DFT results

We ran PBE+D3(BJ) on a sheet of HfTe2 in P-3m1 (5 layers) and found that its cleavage energy is 0.56 J/m².
When an ultrathin sheet of 1T-hafnium(IV) selenide in P-3m1, No. 164 (layer number N = 1) is calculated with r2SCAN+rVV10, the ionization energy is 5.91 eV.
We ran r²SCAN on tetragonal RhCoAl₂ in P4/mmm, No. 123 (remark: doubtful: it includes the strain energy of another functional's geometry) and found that its formation energy is -0.87 eV per atom.
We ran rev-vdW-DF2 on the (11-20) surface of AlB2 in P6/mmm (7.5 Å film) and found that its theoretical band gap is 0.00 eV.
When the (11-20) surface plane of hexagonal ordered Ta₀.₅Nb₀.₅C in P-6m2, No. 187 (slab thickness = 9.3 Å) is calculated with r²SCAN, the density of states within about 0.2 eV of the Fermi level is 0.313 states/eV per atom.
We ran GGA-PBE on the (11-20) surface plane of rhombohedral In₂CN in R-3m, No. 166 (slab thickness = 5.0 Å) and found that its work function is 4.39 eV.
We ran LDA on a neutral Mg monovacancy in rhombohedral magnesium carbodiimide (MgCN₂) in R-3m, No. 166 (pure-element reservoirs, 32-atom supercell) (remark: doubtful: it includes the strain energy of another functional's geometry) and found that its formation energy is 7.05 eV.
When a neutral Se monovacancy (site 1 of 3) in monoclinic Hf₃ZrS₅Se₃ in Cm, No. 8 (pure-element reservoirs, 24-atom supercell) is calculated with SevenNet-l3i5+D3(BJ) (machine-learned potential), the formation energy is 3.26 eV.
We ran MACE-MPA-0 (machine-learned potential) on the (010) surface plane of monoclinic Ge₂SiN₄ in P2₁/m, No. 11 (slab thickness = 4.5 Å) and found that its surface energy is 1.97 J/m².
We ran optB88-vdW on the (010) surface plane of orthorhombic ordered TaAs₀.₅P₀.₅ in Imm2, No. 44 (slab thickness = 10.1 Å) (remark: doubtful: it includes the strain energy of another functional's geometry) and found that its surface energy is 2.68 J/m².
When the (110) surface plane of tetragonal chromium(III) vanadate (CrVO₄) in I4₁md, No. 109 (slab thickness = 6.8 Å) is calculated with GGA-PBE, the surface energy is 0.59 J/m².
We ran GGA-PBEsol on an ultrathin sheet of chromic chloride (CrCl₃) and found that its ionization energy is 6.48 eV.
When the (100) surface plane of tetragonal AuCuBi in P4/nmm, No. 129 (slab thickness = 10.5 Å) is calculated with MACE-MPA-0 (machine-learned potential), the surface energy is 0.58 J/m².
When the (10-10) surface of CaHgSb in P-62m (13.8 Å film) is calculated with GGA-PBEsol, the theoretical band gap is 0.00 eV.
When rhombohedral CuInSnGeO₆ in R3, No. 146 is calculated with SCAN, the density of states within about 0.4 eV of the Fermi level is 0.111 states/eV per atom.
We ran PET-OMat-S (machine-learned potential) on CeLaH4 in R-3m and found that its shear modulus (Hill average) is 27.49 GPa, its Young's modulus (Hill average) is 71.06 GPa, its elastic constant C11 is 103.2 GPa, its elastic constant C12 is 39.82 GPa, its elastic constant C13 is 28.39 GPa and its elastic constant C33 is 114.2 GPa.
When CaC2-II in C2/c is calculated with GGA-PBEsol, the volume is 15.6 Å³ per atom. In the lab, CaC2 (P-1) shows a volume of 16.32 Å³/atom (diffraction).
We ran HSE06@PBE on In2AlGaS6 in R3 and found that its theoretical band gap is 1.89 eV.
We ran PBE+D3(BJ) on an ultrathin sheet of ordered Sn₀.₂₅Ge₀.₇₅C and found that its electron affinity is 2.81 eV.
We ran GGA-PBE on the (001) surface plane of MnP-type platinum monosilicide (slab thickness = 6.0 Å) and found that its work function is 4.70 eV. As measured, PtSi (Pnma) has a work function of 5.4 eV (approximate mid-value of reported values).
We ran GGA-PBEsol on the (10-10) surface of SnPb2SeTe2 in P-3m1 (15.4 Å film) and found that its mean distance to the nearest neighbour is 2.990 Å, its distance between the film's outermost nuclei is 14.21 Å and its shortest distance between two atoms is 2.851 Å.
When rhombohedral AgAuCd₂Sb₂ in R3m, No. 160 is calculated with MACE-MPA-0 (machine-learned potential), the elastic constant C44 is 11.19 GPa, the Poisson's ratio (Hill average) is 0.426, the longitudinal speed of sound in a polycrystal is 2.963 km/s, the transverse speed of sound in a polycrystal is 1.066 km/s and the elastic Debye temperature is 123.8 K.
We ran HSE06+D3(BJ) on a N substitutional on C (site 6 of 6) in trigonal TiSiC₂ in P3m1, No. 156 (sublattice concentration 1/24) and found that its theoretical widest gap near the Fermi level is 1.517 eV, its theoretical gap between filled and empty levels is 0.206 eV and its largest spin moment on one atom is 0.095 μB.
When the (110) surface plane of cubic aluminium arsenide (slab thickness = 10.1 Å) is calculated with HSE06@PBE, the electron affinity is 4.29 eV. As measured, AlAs (zincblende, F-43m) has an electron affinity of 3.5 eV (298 K).
We ran RPBE on the (100) surface plane of tetragonal ordered Sn₀.₅Ge₀.₅O₂ in P-42₁m, No. 113 (slab thickness = 6.9 Å) and found that its ionization energy is 7.88 eV.
We ran r²SCAN on SnSi3Ge4 in P-43m and found that its bulk modulus is 75 GPa.
We ran PET-OMat-S (machine-learned potential) on hexagonal Ge₃C in P-6m2, No. 187 and found that its bulk modulus is 61 GPa.
When W in Im-3m is calculated with GGA-PBE, the lattice constant a is 3.186 Å, the density is 18.88 g/cm³, the mean distance to the nearest neighbour is 2.759 Å and the mean distance from W to its 8 nearest neighbours is 2.759 Å. In the lab, it shows a = 3.16 Å (bcc, 298 K) and a density of 19.2 g/cm³ (bcc, 293 K).
We ran RPBE on the (11-20) surface plane of hexagonal AgRu in P-6m2, No. 187 (slab thickness = 8.1 Å) (remark: doubtful: it includes the strain energy of another functional's geometry) and found that its surface energy is 1.04 J/m².
When rhombohedral sodium metabismuthate (NaBiO₃) in R-3c, No. 167 is calculated with r²SCAN (remark: doubtful), the hole mass (harmonic mean over directions) is 6.491 m_e.
When Sr3Zn6As2PSb3 in P31m is calculated with PET-OMAD-S (machine-learned potential), the volume is 23.7 Å³ per atom.
We ran HSE on a sheet of ZrSn3Se8 in P-3m1 (1 layer) and found that its ionization energy is 6.53 eV.